At the DFT (r2SCAN) level, LiGe2P3 (Imm2) shows a transverse elastic wave velocity in the polycrystal of 3.220 km s⁻¹ and a Debye temperature Θ_D from the average sound velocity of 390.1 K.

According to DFT-PBEsol, CaLa2IrO6 (R-3) (cell parameters taken from CaLa2CoO6) has a transverse elastic wave velocity in the polycrystal of 1.699 km s⁻¹ and a Debye temperature Θ_D from the average sound velocity of 248.3 K.

According to DFT-PBEsol, CeY2In3 (P4/mmm) has a transverse elastic wave velocity in the polycrystal of 2.038 km s⁻¹ and a Debye temperature Θ_D from the average sound velocity of 229.6 K.

According to PET-MAD-S 1.6 (machine-learned potential), Nb4W2Si3Ge (Imma) has a transverse elastic wave velocity in the polycrystal of 3.336 km s⁻¹ and a Debye temperature Θ_D from the average sound velocity of 444.0 K.

According to DFT-PBEsol, MgTiO3 (magnesium metatitanate) (Cmcm) has a transverse elastic wave velocity in the polycrystal of 4.127 km s⁻¹ and a Debye temperature Θ_D from the average sound velocity of 648.0 K. In experiments on MgTiO3 (R-3), the Debye temperature is 687 K (from elastic constants, from the density and sound velocities measured by Liebermann). In experiments on MgTiO3 (ilmenite structure, R-3), the transverse speed of sound is 4.49 km/s (polycrystal).

At the DFT (r2SCAN) level, WNbPt2 (Cmmm) shows a transverse elastic wave velocity in the polycrystal of 2.790 km s⁻¹ and a Debye temperature Θ_D from the average sound velocity of 369.9 K.

According to DFT (r2SCAN), LaGe (lanthanum monogermanide) (Cmcm) has a transverse elastic wave velocity in the polycrystal of 2.487 km s⁻¹ and a Debye temperature Θ_D from the average sound velocity of 273.6 K.

At the PET-OMAD-S (machine-learned potential) level, Al4Si2SeS (Aem2) shows a transverse elastic wave velocity in the polycrystal of 3.421 km s⁻¹ and a Debye temperature Θ_D from the average sound velocity of 402.9 K.

At the DFT-PBEsol level, Pd3FePt4 (P4/mmm) shows a transverse elastic wave velocity in the polycrystal of 2.157 km s⁻¹ and a Debye temperature Θ_D from the average sound velocity of 296.8 K.

According to MACE-MPA-0 (machine-learned potential), La2Co2PbGe3Si2 (Ima2) has a transverse elastic wave velocity in the polycrystal of 2.363 km s⁻¹ and a Debye temperature Θ_D from the average sound velocity of 291.5 K.

According to PET-OMat-S (machine-learned potential), V6CrGe (P-3) has a transverse elastic wave velocity in the polycrystal of 3.376 km s⁻¹ and a Debye temperature Θ_D from the average sound velocity of 475.4 K.

According to hybrid DFT (HSE06), VPt3 (Pmmn) has a transverse elastic wave velocity in the polycrystal of 2.033 km s⁻¹ and a Debye temperature Θ_D from the average sound velocity of 280.3 K.

According to PET-OMat-S (machine-learned potential), Pb2CdSnTe4 (Cccm) has a transverse elastic wave velocity in the polycrystal of 1.559 km s⁻¹ and a Debye temperature Θ_D from the average sound velocity of 161.6 K.

At the SevenNet-0 (machine-learned potential) level, CsMnVF6 (P-31c) shows a transverse elastic wave velocity in the polycrystal of 1.638 km s⁻¹ and a Debye temperature Θ_D from the average sound velocity of 201.8 K.

At the GAM level, Ga2AsP (Pmc21) shows a transverse elastic wave velocity in the polycrystal of 3.223 km s⁻¹ and a Debye temperature Θ_D from the average sound velocity of 374.4 K.

According to DFT-PBEsol, WCr2PtC (P4/mmm) (cell parameters taken from WCr2PtN) has a transverse elastic wave velocity in the polycrystal of 3.519 km s⁻¹ and a Debye temperature Θ_D from the average sound velocity of 509.8 K.